Compound & Space group & Case & Method & Remark & Result & experiment \\
\hline
BeHg3SeTe3 & Amm2 & at 3 GPa & TASK & - & median energy of the optical transitions 4.027 eV & - \\
ZrAl$_2$BaO$_6$ & R32 & - & SCAN & - & hole mass (harmonic mean over directions) 1.058 m_e & - \\
ScBr$_2$I & P6$_3$/mmc & on the lattice of GaBr2I & r²SCAN & - & mean distance to the nearest neighbour 2.982 Å; mean distance from the Sc site to its 6 nearest neighbours 2.869 Å & - \\
GaAuTeSe & P4mm & on the lattice of AuInTeSe & GGA-PBEsol & - & density of states within about 0.2 eV of the Fermi level 0.455 states/eV per atom & - \\
Bi$_2$O$_2$Se & I4/mmm & -1.5% uniaxial strain along [100] & HSE & - & calculated smallest direct gap 2.129 eV; hole mass (harmonic mean over directions) 0.448 m_e; energy relative to the unstrained cell 1.758 meV/atom; uniaxial stress, positive in tension -2.017 GPa & unstrained Bi2O2Se (I4/mmm): hole mass 2.41 m_e (single crystal, longitudinal, ARPES) \\
IrFeMoSi & R3m & - & GGA-PBEsol & - & volume 13.0 Å³/atom & - \\
Ag2Cu2TiS4 & I-42m & - & LDA & - & hole mass (harmonic mean over directions) 0.995 m_e & - \\
bcc Ta & - & - & LDA+SOC & - & bulk modulus 221 GPa & bulk modulus 196.3 GPa (bcc, polycrystal, 298 K) \\
Ta2Co3Cu & R-3m & - & HSE & - & volume 12.6 Å³/atom & - \\
Ni$_4$Pd$_3$Co & P4/mmm & - & SevenNet-l3i5 (machine-learned potential) & without LO-TO splitting & highest zone-center phonon 257 cm-1 & - \\
Ta4Mo3W & P4/mmm & on the lattice of Ta4Nb3W & r²SCAN & - & mean distance to the nearest neighbour 2.843 Å; mean distance from the Mo site to its 8 nearest neighbours 2.844 Å & - \\
LiNaFr$_2$Se$_2$ & P$\bar{4}$m2 & +3% uniaxial strain along [100] & sX-LDA & - & onset of strong absorption (10 per μm) 3.370 eV; reflectance at 589 nm 15.52 %; refractive index at 589 nm 2.300; extinction coefficient at 589 nm 0.001; refractive index at 193 nm 1.538; extinction coefficient at 193 nm 1.315 & - \\
AlGa$_2$Ni$_4$Lu & R$\bar{3}$m & +0.5% biaxial strain in the (10-10) plane & HSE & - & calculated band gap 0.00 eV & - \\
MnNb$_2$Zr & P4/mmm & +4.5% uniaxial strain along [110], other dimensions held & WC & - & density of states within about 0.2 eV of the Fermi level 1.016 states/eV per atom; mean Fermi velocity 3.388 10⁵ m/s & - \\
Ni$_2$ZrHfGe$_2$ & Pmn2$_1$ & - & vdW-DF3-opt1 & doubtful: the average over energy may be far from the value at the Fermi level itself, and can even change the other way & density of states within about 0.4 eV of the Fermi level 0.444 states/eV per atom & - \\
PbGeTeO6 & P-6c2 & - & mBJ & - & hole mass (harmonic mean over directions) 0.768 m_e & - \\